{"compound": "cubic zinc selenide", "system": "-2.25% biaxial strain in the (110) plane, other dimensions held", "experiment": "unstrained ZnSe (zinc blende, F-43m): highest zone-centre phonon 205 cm⁻¹ (powder, 300 K, Raman scattering)", "method": "DFT-PBEsol", "remark": "without LO-TO splitting", "highest zone-center phonon [cm-1]": 227}